{"compound": "tetragonal Ga1 H1 O3 Sr2", "space_group": "I4mm, tetragonal", "method": "DD-r2SCANH", "calculated band gap Eg [eV]": 5.78}
{"compound": "tetragonal intermetallic MgCeSn", "space_group": "I4/mmm, tetragonal", "system": "+2% biaxial strain in the (100) plane", "method": "LDA+SOC", "electronic density of states near the Fermi level (within about 0.2 eV) [states/eV per atom]": 3.407, "maximum local spin moment [μ_B]": 0.700, "max. abs. orbital moment on a single atom [μ_B]": 0.850, "experiment": "unstrained MgCeSn (Pnma): ordered moment = 1.45 μB (for Ce, 2 K, neutron powder diffraction)"}
{"compound": "rock-salt lead sulfide", "system": "+1.5% uniaxial strain along [110]", "method": "rVV10", "ΔE vs. the undeformed cell [meV/atom]": 1.155, "applied uniaxial stress (σ > 0 for tension) [GPa]": 0.904}
{"compound": "hexagonal scandium aluminum silicide (ScAlSi)", "space_group": "P-62m, hexagonal", "method": "DFT (r2SCAN)", "formation energy [eV atom⁻¹]": -0.58}
{"compound": "hexagonal intermetallic Ti4In3", "space_group": "P6/mmm, hexagonal", "method": "rMS-RPBEl", "formation energy [eV atom⁻¹]": -0.06}
{"compound": "trigonal Al1 B1 N2", "space_group": "P3m1, trigonal", "system": "at 10 GPa", "method": "DFT (r2SCAN)", "softest optical mode frequency at q = 0 (negative if unstable) [cm-1]": 318.1, "average κL at 300 K [W/(m·K)]": 48.24, "κph(300 K) perpendicular to the c axis [W/(m·K)]": 42.09, "c-axis component of the lattice thermal conductivity tensor at 300 K [W/(m·K)]": 60.53, "mean κ_lat of the monoisotopic crystal at T = 300 K [W/(m·K)]": 48.83}
{"compound": "rhombohedral Ge1 Sb1 Se3", "space_group": "R-3, rhombohedral", "method": "DFT (LDA)", "formation energy [eV atom⁻¹]": -0.22}
{"compound": "orthorhombic As2 Hf1 S2 Zr1", "space_group": "Imm2, orthorhombic", "method": "PET-MAD-S 1.6 (machine-learned potential)", "remark": "without LO-TO splitting", "highest Γ-point phonon frequency [cm-1]": 315}
{"compound": "KNaNb2O6", "space_group": "Pm", "method": "hybrid DFT (HSE06)", "calculated minimum direct energy gap [eV]": 3.743}
{"compound": "monoclinic lithium mercury bromide (LiHgBr3)", "space_group": "C2/m, monoclinic", "system": "-0.5% biaxial strain in the (001) plane", "method": "HSE06+D3(BJ)", "atomic volume [A^3/atom]": 27.6}
{"compound": "orthorhombic titanium nickel nitride (Ti3NiN)", "space_group": "Cmcm, orthorhombic", "system": "on the lattice of Zr3NiN", "method": "hybrid DFT (HSE06)", "calculated band gap Eg [eV]": 0.00}
{"compound": "hexagonal intermetallic AuSn", "space_group": "P6/mmm, hexagonal", "method": "AM05", "remark": "without LO-TO splitting", "highest Γ-point phonon frequency [cm-1]": 147}
{"compound": "tetragonal zirconium titanium indium boride (ZrTi2InB)", "space_group": "P4/mmm, tetragonal", "method": "hybrid DFT (HSE06)", "softest optical mode frequency at q = 0 (negative if unstable) [cm-1]": 118.7}
{"compound": "cubic intermetallic HfFeIrIn", "space_group": "F-43m, cubic", "system": "+2.4% biaxial strain in the (110) plane", "method": "PET-MAD-S 1.6 (machine-learned potential)", "ΔE vs. the undeformed cell [meV/atom]": 18.91, "average in-plane stress (tensile positive) [GPa]": 7.586}
{"compound": "rhombohedral magnesium mercury zinc sulfide (MgHg2ZnS4)", "space_group": "R3m, rhombohedral", "method": "PET-OMAD-S (machine-learned potential)", "polycrystalline shear modulus in the Voigt-Reuss-Hill approximation [GPa]": 18.17, "Young's modulus (Voigt–Reuss–Hill average) [GPa]": 49.57, "elastic stiffness constant C11 [GPa]": 88.13, "elastic stiffness constant C12 [GPa]": 46.55, "elastic stiffness constant C13 [GPa]": 44.02, "elastic stiffness constant C33 [GPa]": 102.0}
{"compound": "monoclinic potassium lithium thorium oxide (K2Li2ThO4)", "space_group": "C2/m, monoclinic", "system": "-2.25% biaxial strain in the (001) plane, other dimensions held", "method": "DFT (PBEsol)", "⟨dNN⟩ [Å]": 2.149, "min. Li–1NN distance [Å]": 1.896, "maximum first-shell bond length around lithium [Å]": 2.089}
{"compound": "monoclinic Ge3 Si1 Ta2", "space_group": "C2, monoclinic", "method": "MACE-MPA-0 (machine-learned potential)", "formation energy [eV atom⁻¹]": -0.28}
{"compound": "LaFe2SiP", "space_group": "I4mm", "method": "hybrid DFT (HSE06)", "electronic density of states near the Fermi level (within about 0.2 eV) [states/eV per atom]": 0.383, "polycrystalline shear modulus in the Voigt-Reuss-Hill approximation [GPa]": 100.5, "Young's modulus (Voigt–Reuss–Hill average) [GPa]": 239.2, "elastic stiffness constant C11 [GPa]": 326.8, "elastic stiffness constant C12 [GPa]": 69.43, "elastic stiffness constant C13 [GPa]": 77.08}
{"compound": "TiTa2C2", "space_group": "Immm", "system": "on the lattice of HfTa2C2", "method": "DFT (PBEsol)", "softest optical mode frequency at q = 0 (negative if unstable) [cm-1]": 139.1}
{"compound": "orthorhombic Al4 As1 N1 P2", "space_group": "Pmm2, orthorhombic", "system": "+1% uniaxial strain along [001]", "method": "DFT (PBEsol)", "softest optical mode frequency at q = 0 (negative if unstable) [cm-1]": 88.13}
{"compound": "trigonal lead mercury zinc sulfide (Pb2HgZnS4)", "space_group": "P3m1, trigonal", "system": "on the lattice of Cd2HgZnS4", "method": "DFT (PBEsol)", "remark": "without LO-TO splitting", "highest Γ-point phonon frequency [cm-1]": 358}
{"compound": "KMgCuS2", "space_group": "P2/c", "system": "at 1.5 GPa", "method": "DFT (r2SCAN)", "maximum first-shell bond length around magnesium [Å]": 2.462, "ΔV/V0 [%]": -5.901}
{"compound": "orthorhombic Cu1 P3 Si2", "space_group": "Imm2, orthorhombic", "method": "PET-OMat-S+D3(BJ) (machine-learned potential)", "remark": "without LO-TO splitting", "highest Γ-point phonon frequency [cm-1]": 532}
{"compound": "SrBi2O6", "space_group": "P-31m", "system": "+1.5% biaxial strain in the (10-10) plane", "method": "DD-RSH-CAM+SOC", "calculated minimum direct energy gap [eV]": 4.388}
{"compound": "Cs2MoOBr5", "space_group": "I4mm", "method": "hybrid DFT (HSE06)", "calculated band gap Eg [eV]": 2.49}
{"compound": "monoclinic As2 Hg3 In3 P1 Se3", "space_group": "Cm, monoclinic", "system": "+1.5% biaxial strain in the (010) plane", "method": "r2SCAN+D3(BJ)-ATM", "atomic volume [A^3/atom]": 28.6}
{"compound": "Hf2TaNbSi2", "space_group": "Immm", "method": "HISS", "electronic density of states near the Fermi level (within about 0.4 eV) [states/eV per atom]": 0.325}
{"compound": "rhombohedral Cu1 F1 O2 Sr2", "space_group": "R-3m, rhombohedral", "method": "MS-B86bl", "calculated band gap Eg [eV]": 2.66}
{"compound": "hexagonal-diamond Ge", "space_group": "P63/mmc", "system": "-1.5% uniaxial strain along [1-100]", "method": "DFT (PBEsol)", "atomic volume [A^3/atom]": 22.6, "experiment": "unstrained Ge (Fd-3m): volume = 22.63 Å³/atom (diffraction)"}
{"compound": "monoclinic intermetallic Nb9FeRu2", "space_group": "C2/m, monoclinic", "method": "DFT (LDA)", "calculated band gap Eg [eV]": 0.00}
{"compound": "orthorhombic C1 Ge1 Si5 Sn1", "space_group": "Pmm2, orthorhombic", "system": "+4.5% shear strain between [001] and [010]", "method": "DFT (r2SCAN)", "remark": "without LO-TO splitting", "highest Γ-point phonon frequency [cm-1]": 677}
{"compound": "tetragonal tungsten antimonide (WSb2)", "space_group": "I4/mcm, tetragonal", "method": "PBEsol+SOC", "electronic density of states near the Fermi level (within about 0.4 eV) [states/eV per atom]": 0.644}